B2 PdBe / LDA / net spin moment: 0.00 μB/atom
MgB2O4 (C2/c) / r2SCAN / Wulff shape elongation: 1.7 / Wulff shape flatness: 1.426 / area fraction of the dominant facet family in the Wulff shape: 35 % / weighted surface energy of the Wulff shape: 0.76 J/m2 / E_f of a 5 nm nanoparticle: -2.674 eV/atom / sphericity (Wulff construction): 0.84
Ti3Ga4 (I4/mmm), (112) surface / r2SCAN / r2SCAN energy change on adsorption of CH4 without dissociation: -0.21 eV
Li8CrO6 (P63cm), neutral missing lithium atom / r2SCAN / vacancy-induced change in total magnetic moment: 0.06 Bohr magnetons
α-Zn2V2O7 (C2/c) / r²SCAN (on a learned potential's structures, which DFT didn't relax again where its forces were small, with any size correction from that potential's own relaxations) / interstitial Cu migration barrier along the lowest-energy path: 0.248 eV
TiTaTc2 (Fm-3m), (110) surface / r2SCAN / surface formation energy: 2.96 J/m2
Ba2SnTe3 (P-3m1) / r²SCAN+rVV10 / bulk modulus B_0: 36 GPa
ZrTa3N6 (Pmc21), (010) surface, slab: large / r2SCAN / O adsorption energy (r2SCAN): 0.248 eV
Sr4Bi2O (I4mm), interstitial Cl / r²SCAN+rVV10, against HSE06's band edges / position of the defect's donor level below E_CBM: 1.09 eV / acceptor ionization energy ΔE_A from the valence band edge: 0.34 eV / deepest defect transition level, from the nearer of the VBM and CBM: 0.34 eV
Ag5InSn (P21/m) / r2SCAN / net spin moment: 0.00 μB/atom
CaRuO3 (Pnma) / r2SCAN / volumetric mass density: 5.54 g/cc / cohesive energy: 5.46 eV/atom / DOS at E_F: 0.365 per eV per atom
CuAu-type LiBi / r²SCAN+rVV10 / net spin moment: 0.00 μB/atom
BaTaS3 (P63/mmc), (10-10) surface / PBEsol / WF: 3.13 eV
Sc5Si3 (P63/mcm), (0001) surface / r2SCAN / surface formation energy: 1.43 J/m2
GeS2 (C2/c) / r²SCAN+rVV10 / formation enthalpy: -0.35 eV/atom; vs measured: GeS2 (P21/c): formation enthalpy -125 kJ/mol (at 298 K, by fluorine bomb calorimetry)
chalcopyrite ZnSiAs2 / the study of doping limits (r²SCAN, against HSE06's band edges) / n-type Fermi-level limit below E_C: 0.44 eV / p-type dopability limit above the valence band edge: -0.37 eV
FeCo4Ni8 (I4/m), neutral Ni vacancy / r2SCAN / vacancy-induced change in total magnetic moment: -0.61 Bohr magnetons
Y3ZrRh4 (P4/mmm) / r2SCAN / bulk modulus B_0: 128 GPa
La2MoO6 (I41/acd) / r²SCAN+U / volumetric mass density: 5.78 g/cc / E_compound − E_competing phases: -53 meV atom⁻¹
Chevrel-phase LaMo6S8, (11-20) surface / r2SCAN (remark: on (11−20), C next to Mo, H to S) / r2SCAN final-state (FS) energy of CH4 split into neighbouring adsorbates: 0.96 eV
Ga2AlTe3 (C2/m) / HSE06 / theoretical energy band gap: 1.72 eV
TiCdAl2 (P4/mmm), (111) surface / r2SCAN / surface formation energy: 1.30 J/m2
Zr4Cu3As8 (P-4m2) / r2SCAN / volumetric mass density: 7.22 g/cc / E_compound − E_competing phases: 32 meV atom⁻¹ / cohesive energy: 4.56 eV/atom / DOS at E_F: 0.32 per eV per atom
monoclinic Dy2O3 (C2/m) / r2SCAN / depth of the in-gap state of the self-trapped hole: 1.83 eV / stabilisation energy of the self-trapped hole relative to the delocalised hole: 0.50 eV
LiLa2MoO6 (P21/c) / HSE06 / theoretical energy band gap: 1.64 eV
In2TeSe4 (I4/m), temperature: 300, doping: 20 / scattering in proportion to the density of states in r²SCAN with spin-orbit coupling / n-type Seebeck coefficient S (n = 10²⁰ cm⁻³, T = 300 K, scattering rate ∝ DOS): -43 μV K⁻¹ / Seebeck coefficient at 300 K and a hole concentration of 10²⁰ cm⁻³ (scattering rate proportional to the DOS): 321 μV K⁻¹
Mo3Zn3N (Fd-3m) / r2SCAN / surface energy of the most stable facet and termination: 1.71 J/m2 / WF of the most easily formed facet in its most stable termination: 4.60 eV
BaY2O2 (I4/mmm) / r²SCAN+rVV10 / mean atomic volume: 28.8 Å^3/atom
GdFeNi4 (P-6m2) / r2SCAN / volumetric mass density: 9.02 g/cc / E_compound − E_competing phases: 41 meV atom⁻¹ / cohesive energy: 4.76 eV/atom / DOS at E_F: 0.72 per eV per atom
Pr12Si5Se28 (P1), (111) surface / r²SCAN+rVV10 / surface formation energy: 0.73 J/m2
V2As4O15 (P21), (10-2) surface / r2SCAN / ionisation energy: 8.68 eV
cubic LaAlO3, (211) surface / r2SCAN / ionisation energy: 6.50 eV